Computed values

PdAuSn4Sb4 in C222 (+2.4% strain along [010], no Poisson relaxation) was studied in MACE-MPA-0 (machine-learned potential), where its E_strained − E_unstrained equals 3.282 meV per atom and its uniaxial normal stress (compression negative) equals 1.622 GPa.
ZrHf2O6 in C222 was studied in DFT (PBE) (remark: doubtful), where its directional harmonic mean hole mass ⟨1/mh*⟩⁻¹ equals 2.101 m₀.
NaNbS3 in R3c was studied in DFT (PBEsol), where its formation energy equals -0.9 eV/atom.
Within GW (G₀W₀@LDA), zinc-blende GaP in F-43m is found to have a calculated VBM–CBM gap of 2.3 eV. In the lab, GaP (F-43m) shows a band gap of 2.25 eV (zincblende, 300 K).
manganese metagermanate ilmenite (external pressure of 15 GPa) was studied in r2SCAN meta-GGA, where its volume equals 10 Å³ per atom. When MnGeO3 (Pbca) at ambient pressure is measured, the volume is 12.20 Å³/atom (diffraction).
scandium tantalate in Cmc21 (+3% [010] uniaxial strain) was studied in r2SCAN meta-GGA, where its volume equals 13 Å³ per atom.
cubic spinel CuRh2O4 was studied in r2SCAN meta-GGA, where its net magnetic moment μ equals 0.1 μB per atom.
Pt3SSe5 in P3m1 (+3% biaxial strain in the (0001) plane) was studied in PBE+D3(BJ), where its volume equals 20 Å³ per atom.
YInN2 in C2/m (C2/m ordering) was studied in DFT (PBEsol), where its volume equals 14 Å³ per atom.
Na4SrCS in P-6m2 was studied in SevenNet-l3i5 (machine-learned potential), where its volume equals 23 Å³ per atom.
Within DFT (PBE), BaSrTiPbO6 in Pmm2 (+2.4% equibiaxial strain in (001), other strain components zero) is found to have a CBM effective mass of 0.70 m₀.
Within DFT (PBE), Ga3Al2PAs4 in R3m (-2% [0001] uniaxial strain) is found to have an a-axis lattice constant of 4.042 Å, a c-axis length of 48.31 Å, a ρ of 4.327 g/cm^3, an average nearest-neighbor distance of 2.436 Å, a smallest first-neighbour distance of phosphorus of 2.362 Å and a longest P–X distance (X = first-shell neighbor) of 2.439 Å.
Within DFT-LDA, rutile vanadium dioxide (-3.6% strain along [001], no Poisson relaxation) is found to have a calculated VBM–CBM gap of 0.0 eV. As measured, unstrained VO2 (monoclinic, P21/c) has an optical gap of 0.62 eV (semiconducting phase, just below the 340 K transition, optical measurements).
rock-salt niobium monocarbide was studied in r2SCAN meta-GGA, where its compression modulus equals 311 GPa. In experiments on it, the bulk modulus is 281 GPa (powder, synchrotron X-ray diffraction in a diamond anvil cell to 38 GPa).
AgNaBeF4 in P63 was studied in r2SCAN meta-GGA, where its volume equals 13 Å³ per atom.
LaScAl2O6 in R32 was studied in MACE-MPA-0 (machine-learned potential), where its volume equals 11 Å³ per atom.
Within DFT-LDA, ZnCd3Te4 in P-43m (-3.6% [110] uniaxial strain) is found to have a minimum optical phonon frequency ω_min at the Γ point (imaginary modes negative) of 33.66 1/cm.
TiWPS in P-6m2 was studied in LAK, where its calculated VBM–CBM gap equals 0.0 eV.
ZrMn4In8 in I4/mmm was studied in DFT (PBE), where its net magnetic moment μ equals 0.9 μB per atom.
AgAl3 in I4/mmm was studied in DFT (PBEsol), where its ρ equals 4.767 g/cm^3, its average nearest-neighbor distance equals 2.854 Å, its a-axis lattice constant equals 4.038 Å, its c-axis length equals 8.067 Å and its mean bond length between the Ag site and its 12 nearest neighbours equals 2.854 Å.
Within DFT-LDA, RuCrCN in P63mc (external pressure of 7.5 GPa) is found to have a D(E) averaged from about 0.2 eV below to about 0.2 eV above EF of 0.680 states/eV per atom.
Within r2SCAN meta-GGA, In2SbBi in P4mm (biaxial ε∥ = +0.75%, (001) plane) (remark: doubtful) is found to have a D(E) averaged from about 0.4 eV below to about 0.4 eV above EF of 0.268 states/eV per atom.
Within r2SCAN+D3(BJ)-ATM, α-silicon nitride in P31c is found to have a calculated minimum direct energy gap of 5.412 eV. In experiments on it, the optical gap is 5.6 eV (powder, diffuse reflectance edge).
Within r2SCAN+rVV10, Li12Sc4SO11 in Amm2 (remark: doubtful) is found to have a CBM effective mass of 0.76 m₀.